compound; space group; case; method; remark; result; experiment
C4H4N8; P21/c, No. 14; 6 GPa; rVV10; doubtful; hole mass (harmonic mean over directions) 2.093 m_e; -
Mg5PrLu2; I4/mmm; -; PET-OMat-S (machine-learned potential); -; lowest optical phonon at the zone centre (negative if imaginary) 60.94 cm⁻¹; -
Ag2SiS3; P21/c, No. 14; under uniaxial strain of +1% in the [010] direction; PBEsol; -; volume 20.5 Å³/atom; -
CsRb2MnO4; I-42m, No. 121; 0.5 GPa; LAK; -; largest spin moment on one atom 1.755 μB; -
chalcopyrite AgAlSe2; I-42d, No. 122; -; r2SCAN0; -; "theoretical smallest direct gap 3.284 eV; median energy of the optical transitions 7.590 eV"; band gap = 2.5 eV
YScCSe; P63mc, No. 186; -; HSE06; -; theoretical smallest direct gap 1.215 eV; -
Hg6STe5; P3m1, No. 156; -; PBEsol; -; theoretical band gap 0.00 eV; -
PtCu3; Pmm2, No. 25; -; PBEsol; -; "reflectance at 589 nm 63.14 %; refractive index at 589 nm 2.393; extinction coefficient at 589 nm 3.802; extinction coefficient at 193 nm 1.684"; -
MoCoGe; Pnma, No. 62; -; PBEsol; -; density of states within about 0.4 eV of the Fermi level 0.934 states/eV per atom; -
CsRbAgBi; P21/m, No. 11; -; r²SCAN; -; elastic Debye temperature 103.2 K; -
InZnVF6; P312, No. 149; spin polarisation off; r²SCAN; -; volume 16.1 Å³/atom; -
KAsHf2O6; Amm2, No. 38; -; GLLB-SC; -; electron effective mass 1.98 m_e; -
Mn2Zr2CSn2; I4/mmm, No. 139; -; LDA; -; magnetic moment 0.32 μB/atom; -
Mg3Y2Co2; Cmmm, No. 65; -; PBEsol; -; volume 21.0 Å³/atom; -
C26H26Cl2N2S3; P-1, No. 2; -; TM; doubtful: it includes the strain energy of another functional's geometry; formation energy -0.07 eV/atom; -
Hf2S3Se; Cm, No. 8; -; GW (G0W0 from HSE06); -; theoretical smallest direct gap 2.494 eV; -
LuSnO; P4/nmm; -; HSE06; -; formation energy -2.21 eV/atom; -
Mg2ZnAs2; Ibam, No. 72; under uniaxial strain of +1.5% in the [001] direction; PBEsol; -; "energy relative to the unstrained cell 0.638 meV/atom; uniaxial stress, positive in tension 0.713 GPa"; -
TaNi3Si5; Imm2, No. 44; -; r²SCAN; -; density of states within about 0.2 eV of the Fermi level 0.413 states/eV per atom; -
Zr5Ni4Al; P4/m, No. 83; under uniaxial strain of +0.8% in the [110] direction; r²SCAN; -; "lattice constant c 3.292 Å; density 6.998 g/cm³; mean distance to the nearest neighbour 2.658 Å; shortest distance from Ni to its first shell of neighbours 2.577 Å; longest distance from Ni to its first shell of neighbours 2.886 Å; mean transverse strain -0.272 %"; -
CuIn2BiSe2; I-4m2; -; HSE06; -; volume 29.0 Å³/atom; -
Re2SSeTe2; R3m, No. 160; -; r2SCAN+rVV10; -; formation energy -0.02 eV/atom; -
YNi4SnAl2; R-3m, No. 166; -; MACE-MPA-0 (machine-learned potential); without LO-TO splitting; highest zone-center phonon 315 cm-1; -
WMo10; C2/m, No. 12; -; r²SCAN; -; "lattice constant a 9.957 Å; lattice constant b 3.157 Å; lattice constant c 11.36 Å; density 11.02 g/cm³; mean distance to the nearest neighbour 2.728 Å; β of the conventional cell 105.2 °"; -